Calculated properties

| formula | symmetry | system | method | remark | result | expt. |
|---|---|---|---|---|---|---|
| Sn4Au3Mn | #186 | - | r2SCAN meta-GGA | - | mean atomic volume 23.2 A^3/atom | - |
| ordered Hg0.5Zn0.5Br2 | #82 | sulfur atom occupying a bromine lattice site | the study of a defect (r2SCAN+rVV10, against HSE06's band edges) | - | ΔEf of the defect at midgap under optimal growth conditions for its formation 1.39 eV | - |
| ordered CaSn0.5Ge0.5N2 | #82 | - | DFT (PBEsol) | - | mean atomic volume 14.3 A^3/atom | - |
| Sn2W12Ta18Cs3Sb4 | #12 | - | r2SCAN+rVV10 | - | formation enthalpy -0.08 eV/atom | - |
| YGe3 | #63 | (1 5 0) surface | DFT-LDA | - | WF 4.03 eV | - |
| PbSn2O6 | P42/mnm | - | r2SCAN meta-GGA | - | formation enthalpy -1.55 eV/atom | - |
| CsK7Si8 | P4122 | - | HSE06 hybrid DFT | - | computed band gap Eg 1.82 eV | - |
| Ni9Si | #2 | - | r2SCAN meta-GGA | - | shear modulus of elasticity 96 GPa; E 251 GPa | - |
| Fe4O5 | Cmcm | - | r2SCAN+U | - | K0 189 GPa | bulk modulus 190 GPa (single-crystal and powder X-ray diffraction in neon) |
| FeSi | #191 | - | r2SCAN meta-GGA | - | formation enthalpy -0.15 eV/atom | FeSi (P213): formation enthalpy -78.659 kJ/mol (298 K) |
| Mo3Zn2O8 | #166 | - | r2SCAN meta-GGA | - | mass per unit volume 6.06 g/cm3; energy above the convex hull of competing phases 25 meV per atom; cohesive energy (E_coh) 5.24 eV/atom | - |
| WBS3 | #160 | - | HSE06+D3 | - | computed band gap Eg 1.62 eV | - |
| Pd8Y2Si3As2 | #64 | - | r2SCAN meta-GGA | - | mean atomic volume 17.0 A^3/atom | - |
| LaCo2 | P6/mmm | - | r2SCAN meta-GGA | - | mean atomic volume 19.8 A^3/atom | - |
| Re3HfN6 | #193 | rich: N | r2SCAN meta-GGA | - | E_surf for the lowest-energy termination of the most easily formed face in the N-rich limit 1.68 J/m² | - |
| K2S | #189 | - | r2SCAN+rVV10 | - | net spin moment 0.00 Bohr magnetons per atom | - |
| NbBiK2O6 | #195 | - | HSE06 hybrid DFT | - | computed band gap Eg 3.39 eV | - |
| Y2Lu3Ge3 | #193 | - | r2SCAN meta-GGA | - | net spin moment 0.00 Bohr magnetons per atom | - |
| InSbO2F4 | #13 | (0 1 0) surface | r2SCAN+rVV10 | from the mean of two faces 2.2 eV apart | χ (semilocal DFT) 6.06 eV; semilocal ionization energy 8.25 eV | - |
| AlRuLi2 | #225 | - | r2SCAN meta-GGA | - | net spin moment 0.00 Bohr magnetons per atom | - |
| ordered Ba1.5Sr1.5BeO4 | #155 | - | PBE0 | - | computed minimum direct energy gap 5.28 eV; mass per unit volume 5.31 g/cm3; energy above the convex hull of competing phases 30 meV per atom | - |
| L12 Al3Hf | - | - | RPA on RPBE's orbitals, for r2SCAN's lowest face | - | RPA surface energy 1.15 J/m² | - |
| BaCu4Ag | Cmmm | (201) surface | r2SCAN meta-GGA | - | surface energy per unit area 0.80 J/m² | - |
| AlGaO3 | #15 | (1 1 0) surface | r2SCAN meta-GGA | - | surface energy per unit area 1.27 J/m² | - |
| TlBa6Lu2Ta3O18 | I4/m | - | HSEsol | - | computed band gap Eg 4.42 eV | - |
| SnSrTe2 | #123 | - | r2SCAN meta-GGA | - | shear modulus of elasticity 22 GPa; E 56 GPa | - |
| Na4CaSc(PO4)3 | R3c | (11-20) surface | r2SCAN meta-GGA | - | surface energy per unit area 0.68 J/m² | - |
| Zn2SiS4 | #20 | - | r2SCAN meta-GGA | - | formation enthalpy -0.82 eV/atom | - |
| NiPS3 | #12 | - | r2SCAN+rVV10 | - | K0 40 GPa | - |
| Be3SrO4 | #190 | - | HSEsol | - | computed minimum direct energy gap 5.65 eV; mass per unit volume 3.74 g/cm3; energy above the convex hull of competing phases -6 meV per atom | - |
| Hf2ScLaN4 | #166 | (01-18) surface | r2SCAN meta-GGA | - | WF 1.89 eV | - |
| ScTiSi | P4/nmm | (001) surface | r2SCAN meta-GGA | - | surface energy per unit area 1.03 J/m² | - |